Computed values

- GeSi2 [I41/amd], +1.6% biaxial strain in the (001) plane: PBEsol on HSE06 bands + spin-orbit coupling electron mobility at 300 K (mean over directions) 1363 cm²/(V s), electron mobility at 300 K (in the strained plane, on average) 1983 cm²/(V s), electron mobility at 300 K (normal to the strained plane) 123.3 cm²/(V s), hole mobility at 300 K (mean over directions) 6227 cm²/(V s), hole mobility at 300 K (in the strained plane, on average) 5656 cm²/(V s), hole mobility at 300 K (normal to the strained plane) 7369 cm²/(V s)
- zinc silicate [I-42m]: PBEsol on HSE06 bands + spin-orbit coupling electron mobility at 300 K (mean over directions) 90.91 cm²/(V s), electron mobility at 300 K (in the basal plane) 90.52 cm²/(V s), electron mobility at 300 K (along c) 91.71 cm²/(V s), electron mobility at 300 K (along the stress) 91.71 cm²/(V s), electron mobility at 300 K (across the stress, on average) 90.52 cm²/(V s)
- SrZrO₂S [P4mm]: PBEsol on HSE06 bands + spin-orbit coupling electron mobility at 300 K (mean over directions) 43.17 cm²/(V s), electron mobility at 300 K (in the basal plane) 17.92 cm²/(V s), electron mobility at 300 K (along c) 93.66 cm²/(V s)
- MgZnO2 [P4/nmm], at 2 GPa: PBEsol on HSE06 bands + spin-orbit coupling electron mobility at 300 K (mean over directions) 263.5 cm²/(V s), electron mobility at 300 K (in the basal plane) 269.0 cm²/(V s), electron mobility at 300 K (along c) 252.7 cm²/(V s)
- half-Heusler HfPdSn [F-43m]: PBEsol on HSE06 bands + spin-orbit coupling electron mobility at 300 K (mean over directions) 225.6 cm²/(V s), hole mobility at 300 K (mean over directions) 115.6 cm²/(V s)
- Sc₂InGaN₄ [Cm]: PBEsol on HSE06 bands + spin-orbit coupling electron mobility at 300 K (mean over directions) 170.8 cm²/(V s)
- γ-InSe [R3m], +1.5% uniaxial strain along [1-100]: PBEsol on HSE06 bands + spin-orbit coupling electron mobility at 300 K (mean over directions) 1073 cm²/(V s), electron mobility at 300 K (along the stress) 903.6 cm²/(V s), electron mobility at 300 K (across the stress, on average) 1158 cm²/(V s), hole mobility at 300 K (mean over directions) 137.7 cm²/(V s), hole mobility at 300 K (along the stress) 48.45 cm²/(V s), hole mobility at 300 K (across the stress, on average) 182.4 cm²/(V s); vs experimental value: InSe (R3m): electron mobility 1390 cm²/(V s) (3.2e+14 carriers per cm³, in the basal plane, 295 K, Hall mobility, Hall effect); unstrained InSe (phase not stated): hole mobility 5 cm²/(V s)
- Li3N [Pm-3m], -1% uniaxial strain along [001]: PBEsol on HSE06 bands + spin-orbit coupling electron mobility at 300 K (mean over directions) 503.0 cm²/(V s), electron mobility at 300 K (along the stress) 493.2 cm²/(V s), electron mobility at 300 K (across the stress, on average) 507.9 cm²/(V s), hole mobility at 300 K (mean over directions) 30.83 cm²/(V s), hole mobility at 300 K (along the stress) 30.08 cm²/(V s), hole mobility at 300 K (across the stress, on average) 31.21 cm²/(V s)
- BN [F-43m], +3% shear strain between [110] and [001]: PBEsol on HSE06 bands + spin-orbit coupling electron mobility at 300 K (mean over directions) 1171 cm²/(V s), hole mobility at 300 K (mean over directions) 484.4 cm²/(V s); vs experimental value: BN (cubic, F-43m): hole mobility 500 cm²/(V s) (300 K, p-type, acceptor concentration 5e18 cm-3); unstrained BN (cubic, F-43m): electron mobility 200 cm²/(V s) (300 K)
- GaAlN2 [R-3m]: PBEsol on HSE06 bands + spin-orbit coupling electron mobility at 300 K (mean over directions) 554.0 cm²/(V s), electron mobility at 300 K (in the basal plane) 569.8 cm²/(V s), electron mobility at 300 K (along c) 522.5 cm²/(V s), electron mobility at 300 K (along the stress) 522.5 cm²/(V s), electron mobility at 300 K (across the stress, on average) 569.8 cm²/(V s), hole mobility at 300 K (mean over directions) 34.10 cm²/(V s); vs experimental value: Al0.5Ga0.5N (alloy, P63mc): electron mobility 33.6 cm²/(V s) (film, doped, 1.4e+18 carriers per cm³, 295 K, Hall mobility, van der Pauw Hall effect), electron mobility 74 cm²/(V s) (film, 4.4e+18 carriers per cm³, n-type, Si-In co-doped); Al0.5Ga0.5N (alloy, wurtzite, P63mc): hole mobility 2.7 cm²/(V s) (film, 2.2e+17 carriers per cm³, p-type, Mg-doped, on AlN/sapphire template)
- 1T-hafnium disulfide [P-3m1], under uniaxial strain of -0.75% in the [11-20] direction: PBEsol on HSE06 bands + spin-orbit coupling electron mobility at 300 K (mean over directions) 31.39 cm²/(V s), electron mobility at 300 K (along the stress) 48.40 cm²/(V s), electron mobility at 300 K (across the stress, on average) 22.89 cm²/(V s)
- InAl2N3 [P3m1], +1.5% uniaxial strain along [0001]: PBEsol on HSE06 bands + spin-orbit coupling electron mobility at 300 K (mean over directions) 877.2 cm²/(V s), electron mobility at 300 K (along the stress) 1066 cm²/(V s), electron mobility at 300 K (across the stress, on average) 782.8 cm²/(V s), hole mobility at 300 K (mean over directions) 25.78 cm²/(V s), hole mobility at 300 K (along the stress) 0.440 cm²/(V s), hole mobility at 300 K (across the stress, on average) 38.45 cm²/(V s)
- GeSi₇ [P3m1]: PBEsol on HSE06 bands + spin-orbit coupling electron mobility at 300 K (mean over directions) 599.6 cm²/(V s), electron mobility at 300 K (in the basal plane) 825.6 cm²/(V s), electron mobility at 300 K (along c) 147.7 cm²/(V s), electron mobility at 300 K (in the strained plane, on average) 486.6 cm²/(V s), electron mobility at 300 K (normal to the strained plane) 825.6 cm²/(V s), hole mobility at 300 K (along c) 1170 cm²/(V s)
- SrZn2P2 [P-3m1]: PBEsol on HSE06 bands + spin-orbit coupling electron mobility at 300 K (mean over directions) 117.5 cm²/(V s), electron mobility at 300 K (in the basal plane) 157.9 cm²/(V s), electron mobility at 300 K (along c) 36.83 cm²/(V s), hole mobility at 300 K (mean over directions) 174.9 cm²/(V s), hole mobility at 300 K (in the basal plane) 210.3 cm²/(V s), hole mobility at 300 K (along c) 104.0 cm²/(V s)
- AlB₂N₃ [I-4m2], +0.75% isotropic strain within the (110) plane: PBEsol on HSE06 bands + spin-orbit coupling electron mobility at 300 K (mean over directions) 629.2 cm²/(V s), electron mobility at 300 K (in the strained plane, on average) 733.2 cm²/(V s), electron mobility at 300 K (normal to the strained plane) 421.0 cm²/(V s), hole mobility at 300 K (mean over directions) 98.92 cm²/(V s), hole mobility at 300 K (in the strained plane, on average) 92.87 cm²/(V s), hole mobility at 300 K (normal to the strained plane) 111.0 cm²/(V s)
- GaAl₂P₃ [P3m1], under uniaxial strain of -2.4% in the [0001] direction: PBEsol on HSE06 bands + spin-orbit coupling electron mobility at 300 K (mean over directions) 432.1 cm²/(V s), electron mobility at 300 K (along the stress) 324.8 cm²/(V s), electron mobility at 300 K (across the stress, on average) 485.8 cm²/(V s), hole mobility at 300 K (mean over directions) 300.8 cm²/(V s)
- Ca₂OS [R-3m]: PBEsol on HSE06 bands + spin-orbit coupling electron mobility at 300 K (mean over directions) 66.31 cm²/(V s), electron mobility at 300 K (in the basal plane) 67.35 cm²/(V s), electron mobility at 300 K (along c) 64.23 cm²/(V s)
- InGa₂P₂As [I-4m2], at p = 1.5 GPa: PBEsol on HSE06 bands + spin-orbit coupling electron mobility at 300 K (mean over directions) 2966 cm²/(V s), electron mobility at 300 K (in the basal plane) 3104 cm²/(V s), electron mobility at 300 K (along c) 2691 cm²/(V s), hole mobility at 300 K (mean over directions) 366.2 cm²/(V s), hole mobility at 300 K (in the basal plane) 403.2 cm²/(V s), hole mobility at 300 K (along c) 292.2 cm²/(V s)
- aluminum monoxycarbide [I-42d]: PBEsol on HSE06 bands + spin-orbit coupling electron mobility at 300 K (mean over directions) 379.9 cm²/(V s), electron mobility at 300 K (in the basal plane) 388.0 cm²/(V s), electron mobility at 300 K (along c) 363.7 cm²/(V s), hole mobility at 300 K (mean over directions) 25.62 cm²/(V s), hole mobility at 300 K (in the basal plane) 21.80 cm²/(V s), hole mobility at 300 K (along c) 33.27 cm²/(V s)
- GaAl₂BP₄ [Pmm2], at p = 3 GPa: PBEsol on HSE06 bands + spin-orbit coupling (remark: doubtful) electron mobility at 300 K (mean over directions) 438.9 cm²/(V s)
- Te₂Se [R3m], -2% isotropic strain within the (0001) plane: PBEsol on HSE06 bands + spin-orbit coupling electron mobility at 300 K (mean over directions) 565.2 cm²/(V s), electron mobility at 300 K (in the strained plane, on average) 668.1 cm²/(V s), electron mobility at 300 K (normal to the strained plane) 359.4 cm²/(V s), hole mobility at 300 K (mean over directions) 40.28 cm²/(V s), hole mobility at 300 K (in the strained plane, on average) 42.96 cm²/(V s), hole mobility at 300 K (normal to the strained plane) 34.94 cm²/(V s)
- GeS2 [P42/nmc]: PBEsol on HSE06 bands + spin-orbit coupling electron mobility at 300 K (mean over directions) 297.4 cm²/(V s), electron mobility at 300 K (in the basal plane) 289.1 cm²/(V s), electron mobility at 300 K (along c) 313.9 cm²/(V s), hole mobility at 300 K (mean over directions) 10.24 cm²/(V s), hole mobility at 300 K (in the basal plane) 15.31 cm²/(V s), hole mobility at 300 K (along c) 0.105 cm²/(V s)
- InGa₂N₃ [P3m1]: PBEsol on HSE06 bands + spin-orbit coupling electron mobility at 300 K (mean over directions) 2248 cm²/(V s), electron mobility at 300 K (in the basal plane) 2120 cm²/(V s), electron mobility at 300 K (along c) 2504 cm²/(V s), electron mobility at 300 K (in the strained plane, on average) 2120 cm²/(V s), electron mobility at 300 K (normal to the strained plane) 2504 cm²/(V s), hole mobility at 300 K (mean over directions) 50.78 cm²/(V s); vs experimental value: InGa2N3 (alloy, P63mc): electron mobility 30 cm²/(V s) (film, doped, 300 nm, 1.7e+19 carriers per cm³, in the basal plane, 295 K, Hall mobility, mid-infrared optical Hall effect), electron mobility 65 cm²/(V s) (film, doped, 300 nm, 1.7e+19 carriers per cm³, along c, 295 K, Hall mobility, mid-infrared optical Hall effect)
- ReAlSn [P4/nmm]: PBEsol on HSE06 bands + spin-orbit coupling electron mobility at 300 K (mean over directions) 176.2 cm²/(V s), electron mobility at 300 K (in the basal plane) 152.6 cm²/(V s), electron mobility at 300 K (along c) 223.5 cm²/(V s), hole mobility at 300 K (mean over directions) 204.2 cm²/(V s), hole mobility at 300 K (in the basal plane) 301.1 cm²/(V s), hole mobility at 300 K (along c) 10.47 cm²/(V s)